Computed values

When Sr-doped tetragonal ZrO2 (P42/nmc, 6.25% cation substitution, 3.12% of O sites vacant for charge compensation) with dopants sequentially filling adjacent cation planes perpendicular to the b axis of the polar phase (Zr30Sr2O62 cell at its equilibrium lattice parameters) is calculated with HSE06 (remark: not checked against measurements), the computed electronic band gap (counting any defect levels) is 5.34 eV. We ran ωB97X-D3(BJ) on gaseous CoBr(CO)3 (name: bromotricarbonylcobalt) (remark: a ground state's spin is unsure) and found that its interatomic distance d(Co-Br) is 2.291 Å, its centre-to-ligand Co–C distance is 1.919 Å, its θ(Br–Co–C) is 117 ° and its bond angle ∠(C–Co–C) is 101 °. We ran scalar-relativistic r2SCAN on an isolated neutral Rh–Pd atom pair (lowest state found, E(AB) − E(A) − E(B)) (remark: not checked against measurements) and found that its potential energy of interaction with the atoms 0.8 Å apart is 559.5 eV, its potential energy of interaction with the atoms 0.9 Å apart is 330.1 eV, its potential energy of interaction with the atoms 1 Å apart is 200.9 eV, its potential energy of interaction with the atoms 1.1 Å apart is 125.4 eV, its potential energy of interaction with the atoms 1.2 Å apart is 79.34 eV and its potential energy of interaction with the atoms 1.3 Å apart is 49.28 eV. When Mo_Al-V_Al pair in Al8Mo3 (space group #12) (β = 101°) is calculated with PBEsol + transition-state theory with r2SCAN vibrations (remark: the same calculation in r2SCAN missed its lab check on diffusion in compounds; a lower path may exist), the lg D of the migrating defect in the [100] direction (a axis), D in cm² s⁻¹, 300 °C is -20.0. We ran PBEsol on r2SCAN+rVV10 geometries on perovskite-type BaTiO3 ((110) film, biaxial ε_∥ = -2%, SG Amm2, pc axes a ≤ b) (remark: not checked against measurements) and found that its mean O Born charge Z* parallel to a is -3.01 e, its average Born effective charge of O along the b axis is -3.01 e and its mean Born effective charge Z*_cc of O is -3.26 e. When the gas-phase dissociation SnCl2(py) → SnCl(py) + Cl (py: pyridine) is calculated with B2GP-PLYP-D3(BJ)//ωB97X-D3(BJ) (remark: not checked against measurements), the bond dissociation energy at 0 K is 4.08 eV. We ran r²SCAN on Cr_i at the 90° Shockley partial in Si (space group #227) (Burgers vector 1/6⟨112⟩, line along ⟨110⟩, glide plane (111), core structure: glide set, with the single-period reconstruction, one defect per 15.4 Å of line) (remark: this method missed its lab check; the clean core has a lower form, which was corrected for) and found that its segregation energy to the dislocation for charge state +1, sign chosen so that positive means attraction is 0.37 eV and its segregation energy to the dislocation for charge state 0, sign chosen so that positive means attraction is 0.67 eV. When single Mg atom on freestanding 1H-WSe2 monolayer with one Se vacancy in the top Se layer is calculated with RPBE on r2SCAN+rVV10 geometries (remark: not checked against measurements; the top is a crossing of two electronic states), the through-sheet diffusion barrier from above, starting at the landing site is 4.61 eV and the out-of-plane diffusion barrier across the sheet from the bottom side, from the landing site is 3.72 eV. We ran r2SCAN + T-matrix and Boltzmann transport on H on N's site in BN (space group F-43m) (charge +2, no free-carrier scattering, 1e20 defects/cm³) (remark: this method missed its lab check on dopants that give free carriers) and found that its κ_lat at room temperature with the defects modeled as pure mass disorder is 716 W/m-K. We ran r2SCAN on r2SCAN+rVV10 geometries on reacted MeOH (split into CH3O (on Ga) and H (on O)) on amorphous InGaZnO4 surface at a coverage of 6.9 OH per nm² (coverage 0.86 × 10¹⁴ cm⁻²) (remark: one small patch, and a learned potential made the glass; the surface is metastable, as it has a lower form; other products may be lower) and found that its adsorbate-induced vacuum level shift relative to the adsorbate-free surface is 0.03 eV. When a surface Co atom (bonded to 7 Si, and to Si of the adsorbate; 0.4 Å below the adsorbate-free surface's top heavy atom) beside reacted SiF4 (split into F3Si (on Co) and F (on Si)) on Si-terminated bare CoSi2(111) surface (outermost trilayer Si-Co-Si) (coverage 0.91 × 10¹⁴ cm⁻²) is calculated with RPBE ΔSCF on r2SCAN+rVV10 geometries (remark: its lab check passed, but had no case like this; its calibration, in a metal, may not carry over; other products may be lower), the Co 2p3/2 core-level binding energy relative to E_F (calibrated against one experimental peak) is 778.71 eV. We ran r²SCAN on an O atom (bonded to 2 In and 1 Ga; 2.78 Å from the defect) at interstitial H (charge -1; as H on metal; nearest metals Zn at 1.8 Å, In at 1.9 Å, In at 2.8 Å, Zn at 3.1 Å and Ga at 3.3 Å) in amorphous mixed oxide of indium, gallium and zinc in the atomic proportions 3:1:2 (remark: not checked against measurements; a learned potential made the glass; usually not the lowest form at this charge; without the cell's charged background, about 0.2 eV higher per unit of positive charge; with the core hole its sign may differ) and found that its initial-state oxygen 1s core-electron binding energy minus its mean value in the film without defects is -0.54 eV and its initial-state contribution to the O 1s binding energy shift, referenced to the same atom with no defect present is -0.30 eV. When an O atom (bonded to 3 In and 1 Ga at 2.10 to 2.23 Å) in a-InGaO (In:Ga = 1:2) (defect-free quenched configuration #1) is calculated with LAK on r2SCAN geometries (remark: such values missed their lab check; a learned potential made the glass), the C_Q(¹⁷O) is -1.59 MHz. When the reaction Ru(acac)2(CO)2 → Ru(acac)2(CO)* + CO (Ru(acac)2(CO)2 = bis(acetylacetonato)dicarbonylruthenium) on Cu2O(100) model of the Cu native oxide, with 5.6 bridging OH sites per nm² (lateral cell area 1.43 nm², under 10 Pa of gas) is calculated with transition-state theory on optB88-vdW//r2SCAN+rVV10 (remark: r2SCAN+rVV10 missed its lab check on sticking probabilities; with estimated vibrations), the log10 of the net turnover frequency in s⁻¹ at 150 °C, neglecting competing reactions is -8.8, the log10 of the net turnover frequency in s⁻¹ at 250 °C, neglecting competing reactions is -7.8, the log10 of the net turnover frequency in s⁻¹ at 350 °C, neglecting competing reactions is -7.1 and the log10 of the net turnover frequency in s⁻¹ at 450 °C, neglecting competing reactions is -6.6. We ran GGA-PBEsol on Hf0.5Zr0.5O2 in the orthorhombic Pbcn structure with 3.12% Zn on the cation sublattice and 1.56% charge-compensating vacancies on the O sublattice (fully relaxed Zr16Hf15ZnO63 supercell, one special quasi-random structure) (remark: not checked against measurements) and found that its relative energy (polar Pca2_1 phase = 0) is 95.2 meV per formula unit. Experimentally, NiSi (Pnma) has a = 5.15, b = 3.35, c = 5.6 Å (powder, X-ray diffraction, on the paper's own axes). We ran r²SCAN on B31 NiSi (lattice parameters b < a < c) and found that its unit cell dimension a is 5.111 Å, its lattice constant b is 3.345 Å and its c-axis length is 5.569 Å.